When hexagonal Ta2W3CN4 (P-6m2, no. 187) is calculated with PET-OMat-S (machine-learned potential) (remark: without LO-TO splitting), the ω_max(Γ) is 703 cm-1.

We ran SevenNet-0+D3(BJ) (machine-learned potential) on orthorhombic Al2AsSb (Pmm2, no. 25) (remark: without LO-TO splitting) and found that its ω_max(Γ) is 336 cm-1.

We ran SevenNet-l3i5 (machine-learned potential) on rhombohedral AuInSSe (R3m, no. 160) (remark: without LO-TO splitting) and found that its ω_max(Γ) is 203 cm-1.

We ran PET-MAD-S 1.6 (machine-learned potential) on trigonal Mg2Cd4S3Se3 (P3m1, no. 156) (remark: without LO-TO splitting) and found that its ω_max(Γ) is 371 cm-1.

When orthorhombic WTiO4 (Cmmm, no. 65) is calculated with PBEsol (remark: without LO-TO splitting), the ω_max(Γ) is 690 cm-1.

When SiGe (P-6m2) (+0.8% uniaxial strain along [11-20]) is calculated with PBE (remark: without LO-TO splitting), the ω_max(Γ) is 467 cm-1. In the lab, Si0.5Ge0.5 (diamond-type random alloy, Fd-3m) shows a highest zone-centre phonon of 490 cm⁻¹ (film, 300 K, Raman scattering).

We ran SevenNet-l3i5 (machine-learned potential) on hexagonal BiGaO3 (P6_3/mmc, no. 194) (remark: without LO-TO splitting) and found that its ω_max(Γ) is 633 cm-1.

When an ultrathin sheet of SnO is calculated with PBEsol (remark: without LO-TO splitting), the ω_max(Γ) is 584 cm-1.

When WZ AlAs is calculated with GFN1-xTB (tight binding) (remark: without LO-TO splitting), the ω_max(Γ) is 343 cm-1. In the lab, AlAs (zinc blende, F-43m) shows a highest zone-centre phonon of 363 cm⁻¹ (Raman).

We ran SevenNet-l3i5 (machine-learned potential) on TiW2B6 (R-3m) (remark: without LO-TO splitting) and found that its ω_max(Γ) is 834 cm-1.

We ran MACE-MPA-0 (machine-learned potential) on an ultrathin sheet of SbI2 (remark: without LO-TO splitting) and found that its ω_max(Γ) is 109 cm-1.

We ran revPBE on rock-salt ZrN (remark: without LO-TO splitting) and found that its ω_max(Γ) is 472 cm-1.

When 1T-PtSe2 (-3% [1-100] uniaxial strain) is calculated with optB88-vdW (remark: doubtful: it relaxed to a cell whose proportions differ from the given one's by over 8%; without LO-TO splitting), the ω_max(Γ) is 219 cm-1.

When cubic BaZrO3 (under 3 GPa) is calculated with SevenNet-0 (machine-learned potential) (remark: without LO-TO splitting), the ω_max(Γ) is 496 cm-1. Experiment gives BaZrO3 (cubic perovskite, Pm-3m) at ambient pressure a highest zone-centre phonon of 520 cm⁻¹ (ceramic, IR spectroscopy).

We ran EAM (force field) on orthorhombic WRe (Cmmm, no. 65) (+2% biaxial strain in (100), no Poisson relaxation) (remark: without LO-TO splitting) and found that its ω_max(Γ) is 176 cm-1.

We ran PBE+D3 on vacancy-ordered double perovskite Cs2SnI6 (+0.5% biaxial strain parallel to (110)) (remark: without LO-TO splitting) and found that its ω_max(Γ) is 144 cm-1.

When HfO2 (P42/nmc) (-3% biaxial strain in the (110) plane, other dimensions held) is calculated with PBE (remark: without LO-TO splitting), the ω_max(Γ) is 696 cm-1. Experiment gives unstrained HfO2 (P21/c) a highest zone-centre phonon of 773 cm⁻¹ (Raman scattering).

When LaScO3 (P63/mmc) (+1% uniaxial strain along [0001]) is calculated with PBEsol (remark: without LO-TO splitting), the ω_max(Γ) is 675 cm-1.

We ran PBEsol on hexagonal NbP (P-6m2, no. 187) (-2.25% biaxial strain parallel to (10-10)) (remark: without LO-TO splitting) and found that its ω_max(Γ) is 393 cm-1. In the lab, unstrained NbP (I41md) shows a highest zone-centre phonon of 391 cm⁻¹ (single crystal, Raman at room temperature).

When CdZn3O4 (Amm2) is calculated with MACE-MPA-0 (machine-learned potential) (remark: without LO-TO splitting), the ω_max(Γ) is 515 cm-1.

We ran PET-OMat-S (machine-learned potential) on rhombohedral MnCoPt4Al2 (R-3m, no. 166) (remark: without LO-TO splitting) and found that its ω_max(Γ) is 261 cm-1.

We ran PBEsol on trigonal CaMg2Bi2 (P-3m1, no. 164) (-4.5% [11-20] uniaxial strain) (remark: without LO-TO splitting) and found that its ω_max(Γ) is 235 cm-1.

When rhombohedral Zr5CN4 (R-3m, no. 166) is calculated with PET-OMat-S (machine-learned potential) (remark: without LO-TO splitting), the ω_max(Γ) is 570 cm-1.

When orthorhombic Al3O4 (Imma, no. 74) is calculated with PBE (remark: without LO-TO splitting), the ω_max(Γ) is 651 cm-1.

When trigonal CdHgSTe (P3m1, no. 156) (-0.8% biaxial strain parallel to (0001)) is calculated with r2SCAN (remark: without LO-TO splitting), the ω_max(Γ) is 256 cm-1.

We ran r2SCAN on zinc-blende FeN (F-43m, no. 216) (+1% biaxial strain parallel to (001)) (remark: without LO-TO splitting) and found that its ω_max(Γ) is 656 cm-1.

When TlInS2-III (-1% biaxial strain parallel to (11-20)) is calculated with PBEsol (remark: without LO-TO splitting), the ω_max(Γ) is 280 cm-1.

We ran PBE on tetragonal TiO2 (P4_2/nmc, no. 137) (cell parameters taken from ZrO2) (remark: without LO-TO splitting) and found that its ω_max(Γ) is 547 cm-1. Experimentally, unstrained TiO2 (rutile, P42/mnm) has a highest zone-centre phonon of 826 cm⁻¹ (Raman).

We ran GFN1-xTB (tight binding) on zinc-blende AlP (remark: without LO-TO splitting) and found that its ω_max(Γ) is 369 cm-1. As measured, AlP (F-43m) has a zone-centre TO phonon of 439 cm⁻¹ (sphalerite, 298 K).

When tetragonal ZnO (P4_2/mmc, no. 131) is calculated with rigid-ion Morse (force field) (remark: without LO-TO splitting), the ω_max(Γ) is 793 cm-1. When ZnO (P63mc) is measured, the highest zone-centre phonon is 551.7 cm⁻¹ (single crystal, 10 K, inelastic neutron scattering).

We ran r2SCAN on CuPt-ordered InGaSb2 (R3m) (remark: without LO-TO splitting) and found that its ω_max(Γ) is 208 cm-1.

We ran PBEsol on trigonal Cd2HgS2Se (P3m1, no. 156) (remark: without LO-TO splitting) and found that its ω_max(Γ) is 281 cm-1.